Simulation summary

formula, space group, system, functional, remark, result, experimental value
monoclinic In3P2As, No. 9, -0.5% [001] uniaxial strain, GFN1-xTB (tight binding), -, "energy relative to the unstrained cell 0.121 meV/atom; uniaxial stress, positive in tension -0.297 GPa", -
monoclinic Pb3Si3N8, No. 5, -, PET-OMat-S (machine-learned potential), -, shear modulus (Hill average) 57.40 GPa; Young's modulus (Hill average) 149.8 GPa; Poisson's ratio (Hill average) 0.305; longitudinal speed of sound in a polycrystal 5.321 km/s; transverse speed of sound in a polycrystal 2.818 km/s; elastic Debye temperature 394.6 K, -
cubic Co3Mn, No. 221, -, MEAM (force field), without LO-TO splitting, top optical phonon 241 cm⁻¹, -
trigonal AuCu2I3, No. 156, -1.2% [11-20] uniaxial strain, PBEsol, -, volume 28.5 Å³ per atom, -
tetragonal Mn2AuGe, No. 123, -, LDA, -, density of states within about 0.4 eV of the Fermi level 0.848 states/eV per atom; largest spin moment on one atom 3.398 μB, -
monoclinic Li6F5Br, No. 10, -, PBE, -, lattice constant a 6.160 Å; lattice constant b 3.047 Å; lattice constant c 7.305 Å; density 2.645 g/cm³; mean distance to the nearest neighbour 2.010 Å; β of the conventional cell 97.39 °, -
trigonal NiPt, No. 156, +1.6% equibiaxial strain in (11-20), PBE, -, strain normal to the (11-20) plane -1.153 %, -
monoclinic PdPt2Co3O6, No. 12, external pressure of 16 GPa, r2SCAN+rVV10, -, density of states within about 0.4 eV of the Fermi level 0.177 states/eV per atom, -
NbFeP, F-43m, -, WC, -, theoretical band gap 0.47 eV, -
monoclinic ZrSnSe4, No. 10, -, LDA, -, bulk modulus 38 GPa, -
PbSe, -, "two-dimensional crystal, biaxial strain ε∥ = +4.8%", LAK, -, electron affinity 3.02 eV, -
rhombohedral Al2AsSb, No. 160, -, PET-OMat-S (machine-learned potential), -, energy of formation -0.28 eV per atom, -
rhombohedral Co4GeSi3, No. 146, -, r2SCAN, -, energy of formation -0.36 eV per atom, -
tetragonal SiO2, No. 141, -, PBE, -, static permittivity 9.8, "SiO2 (amorphous, vitreous silica): static permittivity = 3.8 (293 K)"
CdSiO3, R32, -, WC, -, theoretical smallest direct gap 2.105 eV, "CdSiO3 (P21/c): band gap = 5.1 eV (powder, 10 K, synchrotron UV-VUV luminescence excitation edge)"
monoclinic Ga7AlP3As5, No. 8, +3% [001] uniaxial strain, PET-OMAD-S (machine-learned potential), -, volume 22.1 Å³ per atom, -
cubic perovskite BaCrO3, Pm-3m, -, r2SCAN, not the ground state, energy of formation -2.58 eV per atom, -
NiSb2, Pnnm, "+2.4% biaxial strain in the (001) plane, other dimensions held", PBE, -, "density of states within about 0.2 eV of the Fermi level 0.473 states/eV per atom; mean in-plane stress, positive in tension 4.367 GPa", -
cubic Laves phase LuAl2, Fd-3m, -, r2SCAN, -, bulk modulus 92 GPa, -
Co4S5F3, Imm2, -, PBE, -, density 4.451 g/cm³; mean distance to the nearest neighbour 2.112 Å; lattice constant a 6.756 Å; lattice constant b 7.289 Å; lattice constant c 6.864 Å; mean distance from the Co site to its first shell of neighbours 2.144 Å, -
TiGeSi2O8, Immm, -, rSCAN, -, volume 8.8 Å³ per atom, -
MnPSe3, -, sheet, LDA, -, energy of formation -0.12 eV per atom, -
monoclinic TiTaSiGe, No. 8, -, PBE, -, density of states within about 0.2 eV of the Fermi level 0.499 states/eV per atom; mean Fermi velocity 4.390 10⁵ m/s, -
tetragonal Co2Ni, No. 129, -, PBEsol, -, density 9.412 g/cm³; mean distance to the nearest neighbour 2.444 Å; lattice constant a 2.448 Å; lattice constant c 10.39 Å; mean distance from the Co site to its first shell of neighbours 2.538 Å, -
WMoO6, P4/n, +1% uniaxial strain along [100], PBEsol, -, theoretical smallest direct gap 0.695 eV, -
akimotoite (MgSiO3), No. 148, "+2% strain along the [0001] axis, no transverse cell relaxation", r2SCAN+rVV10, -, lowest optical phonon at the zone centre (negative if imaginary) 276.6 cm⁻¹, -
InAl3N4, P3m1, -, RPBE, doubtful: it includes the strain energy of another functional's geometry, energy of formation -0.78 eV per atom, -
orthorhombic Lu2Ni3Si5, No. 72, "+2% strain along the [010] axis, no transverse cell relaxation", r2SCAN, -, density of states within about 0.4 eV of the Fermi level 0.264 states/eV per atom, -
Ge2Bi2Te, -, two-dimensional crystal, r2SCAN, -, density of states within about 0.2 eV of the Fermi level 0.522 states/eV per atom, -
tetragonal Pb2TiTaO6, No. 123, "+1% strain along the [100] axis, no transverse cell relaxation", PBE, doubtful, net moment 0.07 μB per atom, -
Sc5In2N7, R-3m, -, r2SCAN, -, mean electron mass 0.53 electron masses, -
pyrite-type SnO2, Pa-3, -, PBEsol, -, elastic Debye temperature 557.8 K, "SnO2 (P42/mnm): Debye temperature = 555 K (single crystal, from elastic constants, from ultrasonic elastic constants)"